Cd2HgZnTe4 in Amm2 was studied in DD-r²SCANH, where its calculated maximum bandgap in the neighbourhood of the Fermi energy equals 1.243 eV and its calculated occupied-unoccupied gap equals 1.243 eV.
Experimentally, CaTiO3 (Pnma) has a band gap of 3.5 eV (perovskite, approximate). Within optB88-vdW, orthorhombic CaTiO3 in Pnma is found to have a calculated maximum bandgap in the neighbourhood of the Fermi energy of 2.458 eV and a calculated occupied-unoccupied gap of 2.458 eV.
Experimentally, CuAlTe2 (I-42d) has a band gap of 2.06 eV. Within SCAN0, CuAlTe2 in I-42d is found to have a calculated maximum bandgap in the neighbourhood of the Fermi energy of 3.188 eV and a calculated occupied-unoccupied gap of 3.188 eV.
Within HSE06 hybrid DFT, the point defect Pb_In in orthorhombic InAl₃As₄ in Pmm2, No. 25 (substitution level 1/4) is found to have a calculated maximum bandgap in the neighbourhood of the Fermi energy of 0.974 eV and a calculated occupied-unoccupied gap of 0.000 eV.
In the lab, undoped Ga2PAs (alloy, F-43m) shows a band gap of 2.0 eV (300 K). Within PBEsol+D3, the point defect Al_Ga (site 3 of 4) in triclinic Ga₂PAs in P1, No. 1 (+2% equibiaxial strain in (010) ∥ cubic {110}, replacing 1 in every 16) is found to have a calculated maximum bandgap in the neighbourhood of the Fermi energy of 0.807 eV and a calculated occupied-unoccupied gap of 0.807 eV.
Within r²SCAN+rVV10, monoclinic BaSr₂Mn₂Si₄O₁₄ in C2, No. 5 is found to have a calculated maximum bandgap in the neighbourhood of the Fermi energy of 1.740 eV and a calculated occupied-unoccupied gap of 1.740 eV.
Within DFT (PBEsol), the point defect Sn_Ge (site 2 of 2) in tetragonal Ge₂Si₅ in I-4m2, No. 119 (12.5% Sn doping) is found to have a calculated maximum bandgap in the neighbourhood of the Fermi energy of 0.227 eV and a calculated occupied-unoccupied gap of 0.227 eV.
The point defect Sn_Cu in stannite-type Cu₂ZnGeTe₄ (substitution level 1/8) was studied in HSE06 hybrid DFT, where its calculated maximum bandgap in the neighbourhood of the Fermi energy equals 0.254 eV and its calculated occupied-unoccupied gap equals 0.000 eV.
The point defect Ni_Cu in trigonal YScCu₂O₄ in P-3m1, No. 164 (substitution level 1/8) was studied in HSE06 hybrid DFT (remark: doubtful), where its calculated maximum bandgap in the neighbourhood of the Fermi energy equals 3.310 eV.
As measured, undoped BeO (wurtzite, P63mc) has a band gap of 10.6 eV. Within r2SCAN meta-GGA, the point defect In_Be in wurtzite BeO (substitution level 1/18) is found to have a calculated maximum bandgap in the neighbourhood of the Fermi energy of 4.491 eV and a calculated occupied-unoccupied gap of 0.028 eV.
Within SOGGA11, the point defect Zr_Hf in monoclinic Ba₂HfSe₄ in P2₁/m, No. 11 (substitution level 1/4) is found to have a calculated maximum bandgap in the neighbourhood of the Fermi energy of 2.356 eV and a calculated occupied-unoccupied gap of 2.356 eV.
Within DSH, the point defect Moᵢ⁰ in monoclinic WMoS₃Se in Cm, No. 8 (36 atoms/cell) (remark: doubtful) is found to have a calculated maximum bandgap in the neighbourhood of the Fermi energy of 0.520 eV.
The point defect Ga_V in orthorhombic InVO₄ in Cmcm, No. 63 (substitution level 1/6) was studied in r²SCAN+D3(BJ)-ATM (remark: doubtful), where its calculated maximum bandgap in the neighbourhood of the Fermi energy equals 2.227 eV.
Within DFT (PBEsol), the point defect v_P⁰ (site 6 of 7) in orthorhombic InGa₂Al₄P₇ in Imm2, No. 44 (28 atoms/cell) is found to have a calculated maximum bandgap in the neighbourhood of the Fermi energy of 0.596 eV and a calculated occupied-unoccupied gap of 0.000 eV.
Ta substituting for Bi in rhombohedral BiAlO3 in R3c (1 in 8) was studied in TM (remark: doubtful: the run may have ended in a false, metastable or unconverged electronic or spin state), where its calculated maximum bandgap in the neighbourhood of the Fermi energy equals 2.869 eV and its calculated occupied-unoccupied gap equals 0.000 eV.
Within HSE06 hybrid DFT, the point defect Zr_Sc (site 2 of 2) in trigonal ScInGaN₃ in P3m1, No. 156 (substitution level 1/6) is found to have a calculated maximum bandgap in the neighbourhood of the Fermi energy of 1.607 eV and a calculated occupied-unoccupied gap of 0.000 eV.